Computed values

* BaSrCu [I4mm]: GGA-PBEsol volume 35 Å³ per atom
* Cu2ScNaCl6 [#148]: BEEF-vdW volume 24 Å³ per atom
* Fr2AgCl5 [P4/mmm]: r²SCAN volume 35 Å³ per atom
* ordered Sn0.25Si0.75 [#59], -1.5% strain applied along the [010] axis: GGA-PBEsol volume 23 Å³ per atom
* Cu2NiCoRu2Ti6 [#107]: GGA-PBEsol volume 14 Å³ per atom
* PtPd3Ge4 [#6]: r²SCAN volume 16 Å³ per atom
* TaLa2NaSO5 [#7]: GGA-PBEsol volume 16 Å³ per atom
* InLuS2 [#160]: GGA-PBEsol volume 23 Å³ per atom
* orthorhombic PtGe, (001) in-plane biaxial strain of +3%: HSE volume 17 Å³ per atom [observed: unstrained PtGe (Pnma): volume = 16.14 Å³/atom (diffraction)]
* IrBaSiO6 [#149], +2% strain applied along the [11-20] axis: HSE03 volume 14 Å³ per atom
* GeSi4 [I-4m2], at 1.5 GPa: MS1 volume 20 Å³ per atom
* Al4Ta2Ti [#139]: GGA-PBEsol volume 17 Å³ per atom
* NbCuAl [P63/mmc]: DFT-LDA volume 14 Å³ per atom
* Pd2AuAgSr2Si4 [#21]: r²SCAN+rVV10 volume 19 Å³ per atom
* BiZn3Sr3As2H3 [#146], under an applied pressure of 7.5 GPa: HSE volume 18 Å³ per atom
* BiCu2In [#59]: GGA-PBEsol volume 19 Å³ per atom